Calculated properties

Task: estimate the r2SCAN result for platinum at the cobalt position (next to 6 Al and 6 Co) in Co2Cu5Al5 (space group P3m1) (16.7% Pt-doped).
Answer: unit cell dimension a 2.715 Å, c-axis lattice parameter 24.26 Å, average distance from the impurity site to the 12 nearest atoms 2.626 Å and ΔV/V (per-atom volumes) 1.516 %

Task: estimate the MACE-MPA-0 (machine-learned potential) result for Sr4CaTe5 (space group I4/mmm).
Answer: B_0 35 GPa

Q: What does HSE06 give for the (10-10) face of Sr2RuGa3 (space group P6_3/mmc) (9.9 Å thick)?
A: The density of electronic states g(E) within roughly 0.2 eV on either side of the Fermi level is 0.446 states/eV per atom.

Q: What does PBEsol give for phosphorus at the selenium position in MnFe3Se4 (space group P-42m) (substituted fraction x = 1/16)?
A: The density of electronic states g(E) within roughly 0.4 eV on either side of the Fermi level is 1.001 states/eV per atom, the near-E_F spin polarization is -29.43 %, the net μ_spin per cell is 3.45 μ_B and the maximum atom-resolved spin moment is 2.157 μ_B.

Q: What does r2SCAN give for a neutral missing silver atom (site 2 of 7) in Ag14GaSn (space group Amm2) (32-atom host supercell)?
A: The mean outward relaxation of the nearest neighbours around the defect is -0.035 Å and the maximum change in position of a host atom is 0.064 Å.

Task: estimate the PET-OMat-S (machine-learned potential) result for the (110) surface of Co3Ni2Si5 (space group P4/mmm) (5.9 Å film).
Answer: γ_surf 0.76 J m⁻²

Task: estimate the PBEsol result for the (1 0 0) face of TiMo2Al2 (space group P4/mbm) (13.5 Å thick).
Answer: workfunction 4.33 eV

Task: estimate the r2SCAN result for the (100) surface of CsO2Cl (space group Cmcm) (12.9 Å film).
Answer: γ_surf 0.23 J m⁻²

Task: estimate the PET-MAD-S 1.6 (machine-learned potential) result for lanthanum at the calcium position in Ca2Pt3CuGa4 (space group P-4m2) (substituted fraction x = 1/8).
Answer: substitution energy -0.61 eV

Task: estimate the LDA result for the (110) surface of BaSrAl2 (space group Cmcm) (8.8 Å film).
Answer: workfunction 2.24 eV

Q: What does HSE06 give for nickel at the titanium position in tausonite (SrTiO3) (25% Ni-doped) (remark: doubtful)?
A: The calculated maximum gap around the Fermi energy is 1.848 eV and the calculated E_LUMO − E_HOMO is 1.848 eV.
Experimentally, undoped SrTiO3 (Pm-3m) has a band gap of 3.2 eV (298 K).

Q: What does RPA@r²SCAN give for LiCrCoIO6 (space group R3) (remark: doubtful: it includes the strain energy of another functional's geometry)?
A: The E_mix (ref. LiCo2IO6 and LiCr2IO6, both R3) is 25.42 meV atom⁻¹.

Q: What does PBEsol give for beta-LaYbS3?
A: The m_e* is 0.53 mₑ.

Task: estimate the r²SCAN+D3(BJ) result for the (010) surface of MgZn6Ga2 (space group Immm) (3.7 Å film).
Answer: workfunction 4.01 eV

Task: estimate the r2SCAN result for ZnP2 (space group Pna2_1).
Answer: atomic volume 19.7 Å³/atom
Experimentally, ZnP2 (P41212) has a volume of 19.99 Å³/atom (diffraction).

Q: What does MACE-MPA-0 (machine-learned potential) give for MgAg2TiSe4 (space group I-4)?
A: The formation enthalpy is -0.72 eV atom⁻¹.

Q: What does rigid-ion Morse (force field) give for the (11-20) face of NiAs-type BaO (space group P6_3/mmc) (11.2 Å thick)?
A: The γ_surf is 0.97 J m⁻².

Q: What does PBEsol give for the (10-10) face of HfAuAl (space group P-62m) (5.8 Å thick)?
A: The density of electronic states g(E) within roughly 0.2 eV on either side of the Fermi level is 0.961 states/eV per atom.

Task: estimate the r2SCAN result for mercury at the lithium position in RbLiCrO4 (space group P6_3) (substituted fraction x = 1/6).
Answer: net μ_spin per cell 1 μ_B and maximum atom-resolved spin moment 0.179 μ_B

Task: estimate the PBEsol result for Hf8AlGaGe2B4 (space group Imm2) (remark: doubtful: the cells may differ in a second way, such as a distortion that only some of them made, so their differences needn't come from the stated change).
Answer: density of electronic states g(E) within roughly 0.4 eV on either side of the Fermi level 0.580 states/eV per atom and E_mix (ref. Hf4GaGeB2 and Hf4AlGeB2, both P-6m2) 0.494 meV atom⁻¹

Q: What does r2SCAN give for VAu3 (space group I4/mmm)?
A: The density of electronic states g(E) within roughly 0.4 eV on either side of the Fermi level is 0.671 states/eV per atom and the maximum atom-resolved spin moment is 2.563 μ_B.

Q: What does r2SCAN give for a thin (001)-oriented layer of CrP4 (approx. thickness 11 Å, Sb instead of the outermost P)?
A: The workfunction is 4.53 eV.

Task: estimate the HSE06 result for the (11-20) surface of Ru2Ir2CuAl3 (space group R-3m) (10.5 Å film) (remark: doubtful: it includes the strain energy of another functional's geometry).
Answer: γ_surf 2.48 J m⁻²

Q: What does LDA give for the (1 0 0) face of Cu8Ge (space group I4/mmm) (11.4 Å thick) (remark: doubtful: it includes the strain energy of another functional's geometry)?
A: The γ_surf is 1.82 J m⁻².